PET-MAD-S 1.6 (machine-learned potential) run on A15 trivanadium silicide [Pm-3n], -0.5% (111) biaxial strain finished: volume = 12.7 Å³/atom [observed: unstrained V3Si (Pm-3n): volume 13.03 Å³/atom (diffraction)]